We ran PBE on carborundum (space group #194) and found that its DOS within ~0.4 eV of E$_F$ is 0.097 states/eV per atom.

We ran PBEsol on Hg4S2TeSe (space group Pm) and found that its maximum zone-centre phonon frequency ω$_{max}$ of the modelled cell is 266.6 1/cm and its mixing energy relative to Hg$_2$SSe and Hg$_2$STe in the Pmn21 structure is 3.883 meV/atom.

We ran PBEsol on Ag$_{\mathrm{Cd}}$ (next to 1 S and 3 Se) in Cd$_2$Zn$_4$S$_5$Se (space group #156) (1/6 substitution) and found that its calculated maximum bandgap in the neighbourhood of the Fermi energy is 0.586 eV and its calculated energy of the lowest unoccupied state relative to the highest occupied state is 0.000 eV.

We ran PBEsol on a (110) slab of Ti$_2$VC$_2$N (space group #107) (8.4 Å thick layer) and found that its calculated energy band gap is 0.0 eV.

When BeZnGe$_2$As$_2$P$_2$ (space group #5) is calculated with LDA, the calculated energy band gap is 0.7 eV.

When a (11$\bar{2}$0) slab of ordered Mg$_{0.5}$Zn$_{0.5}$O (space group #166) (9.1 Å thick layer) is calculated with rigid-ion Morse (force field), the surface energy σ is 2.0 J/m2.

When V$_{\mathrm{Sn}}^{×}$ in stannous tungstate (space group #109) (24-atom cell, μ$_i$ = μ$_i$(pure element)) is calculated with PBEsol, the E$_f$ is 0.4 eV.

We ran AM05 on a (001) slab of CuTaS$_3$ (space group #62) (5.8 Å thick layer) and found that its calculated direct band gap is 0.352 eV. Experiment gives CuTaS3 (Pnma) an optical gap of 1.0 eV (roughly, at an unstated temperature, by diffuse reflectance, on a powder).

We ran r2SCAN on a (111) slab of fluorite-type nickel disilicide (12.4 Å thick layer) and found that its DOS within ~0.2 eV of E$_F$ is 0.283 states/eV per atom.

When a (11$\bar{2}$0) slab of ZrCrCN (space group #156) (4.5 Å thick layer) is calculated with PBEsol, the average nearest-neighbor distance ⟨d$_{NN}$⟩ is 1.989 Å, the z$_{max}$ − z$_{min}$ of the slab's atomic positions is 3.247 Å and the minimum distance between any two atoms is 1.905 Å.

We ran PBE+D3(BJ) on a (11$\bar{2}$0) slab of lithium indium ditelluride (space group #156) (6.8 Å thick layer) and found that its electron affinity χ is 4.1 eV.

When Si$_{\mathrm{i}}^{×}$ in TaSi$_4$C$_5$ (space group #156) (40-atom cell, μ$_i$ = μ$_i$(pure element)) is calculated with PBEsol (remark: doubtful: it includes the strain energy of another functional's geometry), the E$_f$ is 2.3 eV.